| Compound | Symmetry | Case | experimental value | Theory | Remark | Result |
|---|---|---|---|---|---|---|
| GaAuLi2 | F-43m | under 15 GPa pressure | GaAuLi2 (F-43m) at ambient pressure: a = 6.188 Å (diffraction) | r²SCAN | - | lattice constant a 5.870 Å; density 9.214 g/cm³; mean distance to the nearest neighbour 2.542 Å; shortest distance from Ga to its first shell of neighbours 2.542 Å; longest distance from Ga to its first shell of neighbours 2.542 Å; change in volume -13.97 % |
| InAuNiSn | P3m1 | - | - | PET-OMat-S (machine-learned potential) | - | elastic constant C44 38.57 GPa; Poisson's ratio (Hill average) 0.349; longitudinal speed of sound in a polycrystal 3.511 km/s; transverse speed of sound in a polycrystal 1.692 km/s; elastic Debye temperature 208.0 K |
| wurtzite CdSe | P6_3mc | - | - | WC | - | lowest optical phonon at the zone centre (negative if imaginary) 33.61 cm⁻¹ |
| CuAgIn2 | P-6m2 | - | - | r²SCAN | - | density of states within about 0.2 eV of the Fermi level 0.325 states/eV per atom; mean Fermi velocity 10.36 10⁵ m/s |
| Pd2SrGe2 | I4/mmm | - | band gap = 0 eV (a metal, no gap) | PW91 | - | calculated band gap 0.0 eV |
| PbSiCSn | Cm | under 0.5 GPa pressure | - | r²SCAN | - | volume 21 Å³ per atom |
| TiNbSi4 | F222 | +1.5% biaxial strain in the (100) plane | - | PBEsol | - | longest distance from Nb to its first shell of neighbours 2.835 Å; strain normal to the (100) plane -0.516 % |
| TaTiV2O8 | Cm | - | - | r²SCAN | - | net moment 0.2 μB per atom |
| WB4 | Immm | biaxial ε_∥ = +1.5%, (001) plane | - | PBEsol | without LO-TO splitting | top optical phonon 863 cm⁻¹ |
| SnGeO4 | P2/c | -3.6% biaxial strain in the (100) plane, other dimensions held | - | rigid-ion Morse (force field) | - | energy relative to the unstrained cell 52.35 meV/atom; mean in-plane stress, positive in tension -24.01 GPa |
| ordered Ta1.5Nb0.5O5 | Pm | biaxial ε_∥ = +2.4%, (001) plane | - | LDA | - | calculated smallest direct gap 2.755 eV |
| ordered ZnSn0.5Ge0.5O3 | R3 | biaxial ε_∥ = -2.4%, (0001) plane | - | LDA | - | volume 10 Å³ per atom |
| Sn6S5Se | Amm2 | under 0.5 GPa pressure | - | PBEsol | - | volume 23 Å³ per atom |
| Ca2TiSnO6 | P4/mmm | - | - | PBE | - | lattice constant a 3.981 Å; lattice constant c 7.929 Å; density 4.529 g/cm³; mean distance to the nearest neighbour 2.116 Å |
| GeSi5 | Imm2 | uniaxial strain ε = +1% along [001] | - | PBEsol | - | volume 21 Å³ per atom |
| AuCs2SbCl6 | P4/mmm | under 3 GPa pressure | - | PBEsol | - | calculated band gap 0.0 eV |
| Cu5Mo | R-3c | - | - | r²SCAN | - | density of states within about 0.4 eV of the Fermi level 0.735 states/eV per atom |
| Pb2HfTiO6 | P4mm | - | - | PW91 | doubtful: it includes the strain energy of another functional's geometry | energy of formation -2.4 eV per atom |
| CdCl2 | - | sheet | - | HSE06@PBE | - | calculated smallest direct gap 5.179 eV |
| WSSe | P-6m2 | +4.5% biaxial (0001) strain at constant perpendicular cell length | - | PBE+D3(BJ) | - | mean distance to the nearest neighbour 2.494 Å; shortest distance from W to its first shell of neighbours 2.448 Å; longest distance from W to its first shell of neighbours 2.559 Å |
| β-Ge3N4 | - | +1% biaxial (0001) strain at constant perpendicular cell length | - | HSE06@PBE | - | calculated smallest direct gap 2.858 eV |
| α-Rh2O3 | - | - | - | PBE | - | hole mass (harmonic mean over directions) 2.233 m_e |
| SnCdNa2O4 | P-6m2 | - | - | PBE | - | density 4.711 g/cm³; mean distance to the nearest neighbour 2.127 Å; lattice constant a 3.827 Å; lattice constant c 9.481 Å; mean distance from the Cd site to its 3 nearest neighbours 2.209 Å |
| Mo | P6_3/mmc | - | - | MACE-MPA-0 (machine-learned potential) | - | energy relative to the bcc structure 431.5 meV/atom |